Calculated properties

At the B3LYP level, CaCl₂I₂Rb₂ (I4/mmm, tetragonal) (pressurized to 1.5 GPa) shows a calculated smallest direct gap of 5.719 eV.
According to LDA, SSeW (R3m, rhombohedral) has a calculated smallest direct gap of 1.872 eV. In experiments on SSeW (alloy, P63/mmc), the optical gap is 1.77 eV (1 layer, micro-photoluminescence peak).
At the LDA level, GaIn₂N₄Y (Pmm2, orthorhombic) shows a calculated smallest direct gap of 0.888 eV.
According to r2SCAN, Hg₂InKSe₄ (I222, orthorhombic) (applied [100]–[010] shear of +4.5%) has a calculated smallest direct gap of 1.869 eV.